Benchmark for CsN2H5S2O6 (P212121)

### Volume
| source | value | notes |
|---|---|---|
| r²SCAN+rVV10 | 12.11 Å³/atom | calculated |
| measured | 12.69 Å³/atom | 295 K, diffraction |